DFT results

NaClF2 (#12) by PBEsol -> heat of formation -1.65 eV per atom
intermetallic CaMgGa3 (#119), on the lattice of CaZnGa3 by MS2 -> D(E) averaged from about 0.2 eV below to about 0.2 eV above EF 0.227 states/eV per atom
NaHClF (#31) by PBEsol -> mean atomic volume 16.1 Å3/atom
MgCu2Se2 (magnesium copper selenide) (#164) by HSE06 -> calculated Eg 1.51 eV
MgHfN2 (magnesium hafnium nitride) (#166), at 2.5 GPa by PBEsol -> minimum optical phonon frequency ω_min at the Γ point (imaginary modes negative) 166.8 cm-1
intermetallic NbWAl (#74) by vdW-DF-cx -> D(E) averaged from about 0.2 eV below to about 0.2 eV above EF 0.654 states/eV per atom
BaMg4O5 (barium magnesium oxide) (#12) by PBEsol -> minimum optical phonon frequency ω_min at the Γ point (imaginary modes negative) 83.30 cm-1, relative permittivity εr (electronic contribution, averaged over directions) 3.647, static refractive index n(0) averaged over directions 1.910
Zr2SbS (#160) by r2SCAN+rVV10 -> mean atomic volume 20.8 Å3/atom
BaMgC4 (barium magnesium carbide) (#65), on the lattice of CaMgC4 by HSE12 -> calculated Eg 1.90 eV
Ti2ZnN MAX phase, -2.4% uniaxial strain along [1-100] by r2SCAN -> mean atomic volume 12.8 Å3/atom
ZnSe (P3m1), +2% biaxial strain in the (0001) plane by PET-OMAD-S (machine-learned potential) -> energy relative to the unstrained structure 6.914 meV/atom, average in-plane stress (σxx + σyy)/2 (tensile > 0) 2.399 GPa
pyrite-type magnesium dioxide, -3% biaxial strain in the (001) plane by PET-OMat-S (machine-learned potential) -> average lattice thermal conductivity at 300 K 31.64 W/m·K, κl,avg (300 K, no isotope scattering) 33.12 W/m·K
ordered Hg0.8Cd0.2S0.6Se0.4 (#107) by HSE06 -> calculated Eg 0.00 eV
Al2B5N6P (#160) by r2SCAN+SOC -> D(E) averaged from about 0.4 eV below to about 0.4 eV above EF 0.030 states/eV per atom
C15 Laves phase TaV2, -0.8% biaxial strain in the (111) plane by PET-MAD-S 1.6 (machine-learned potential) -> mean atomic volume 14.8 Å3/atom; vs expt.: unstrained TaV2 (Fd-3m): volume 15.29 Å³/atom (diffraction)
intermetallic CuAg3 (#221), on the lattice of PdAg3 by HSE06 -> calculated Eg 0.00 eV